Calculated properties

At the r2SCAN + SOC level, Ta₂Fe₃Ir (space group P6₃/mmc, hexagonal) shows a m_orb(Ta) for M ∥ c of -0.021 μ_B and a Ta orbital moment for magnetization along the a axis of -0.007 μ_B.

At the DFT-r2SCAN level, the 197Au Mössbauer spectrum of Pd4Ag7Au (space group P-1) shows a quadrupole splitting (QS) at the Au site of -0.85 mm/s, an electric field gradient Vzz at Au of -7.98 ×10²¹ V/m² and a η of the EFG at Au of 0.06.

At the DFT-r2SCAN level, the Mössbauer hyperfine parameters of 197Au in ScAuAl₂ (space group Cmcm, orthorhombic) shows a quadrupole splitting (QS) at the Au site of 1.46 mm/s, an electric field gradient Vzz at Au of 13.6 ×10²¹ V/m² and a η of the EFG at Au of 0.22.

According to r2SCAN with HSE06 band edges, Ba_Pd in BaPd(PO₄)₂ (space group C2/m, monoclinic) (remark: further charges may be stable) has a trap level Et − Ev (-1/-2) of 1.41 eV and a trap depth Ec − Et (-1/-2) of 1.20 eV.

At the GW (G₀W₀@r2SCAN) level, ordered CuIn₀.₅Ga₀.₅S₂ (space group I4̄, tetragonal) shows a calculated band gap of 1.61 eV.

According to GW (G₀W₀@r2SCAN), KCuHfS₃ (space group Cmcm, orthorhombic) has a calculated minimum direct band gap of 1.98 eV, a calculated energy gap including spin-orbit interaction of 1.94 eV and a calculated smallest same-k valence-to-conduction gap with SOC of 1.98 eV. Experiment gives it an optical gap of 1.7 eV (roughly, at an unstated temperature, by diffuse reflectance, on a powder).

According to r2SCAN + SOC, K2RuBr4Cl2 (space group C2/m) has a magnetocrystalline anisotropy energy per unit volume of 0.14 MJ/m³ and a magnetic anisotropy ΔE of 0.21 meV per magnetic atom.

At the r2SCAN + SOC level, TiVMnCo (space group P4mm, tetragonal) shows a Mn orbital moment for magnetization along the a axis of 0.006 μ_B.

At the GW (G₀W₀@r2SCAN) level, CeHf₃O₈ (space group P1̄, triclinic) shows a calculated minimum direct band gap of 4.11 eV, a Z factor at the valence band edge of 0.75, a quasi-particle pole strength at the conduction band bottom of 0.59, a calculated energy gap including spin-orbit interaction of 4.01 eV and a calculated smallest same-k valence-to-conduction gap with SOC of 4.01 eV.

At the DFT-r2SCAN level, Y₃PtAl₃ (space group C2/m, monoclinic) shows an electric field gradient Vzz at Pt of 18.5 ×10²¹ V/m² and a η of the EFG at Pt of 0.26.

According to r2SCAN with HSE06 band edges, N_O in Mg₂SiO₄ (space group Fd3̄m, cubic) has a trap level Et − Ev (+1/0) of 2.00 eV and a trap depth Ec − Et (+1/0) of 4.99 eV.

According to r2SCAN with HSE06 band edges, Nb on W's site in BaW2TeO9 (space group P21) (site 2a at 0.28 0.52 0.26) has a photoluminescence linewidth at 300 K for recombination of a conduction-band electron with the defect in charge state 0 of 0.72 eV.

According to r2SCAN+rVV10 with HSE06 band edges, Gd_Cd in Cd(CH₄N₂S)₂(SCN)₂·2H₂O (space group P1̄, triclinic) (chemical potential limit: equilibrium with host decomposition phases) has a formation energy (EF = Eg/2) of 1.83 eV.

According to HSE06 with a spin-orbit shift, monolayer BiOBr stacked on monolayer In2Se3-tet has a calculated band gap Eg of In₂Se₃-tet of 1.504 eV and a calculated band gap Eg of BiOBr of 3.008 eV.

At the r2SCAN + SOC level, Ni₈Pt (space group I4/mmm, tetragonal) shows a m_orb(Pt) for M ∥ c of 0.111 μ_B.

According to DFT-r2SCAN, CaMg₄Au (space group Pmma, orthorhombic) has an electric field gradient Vzz at Au of -5.01 ×10²¹ V/m² and a η of the EFG at Au of 0.60.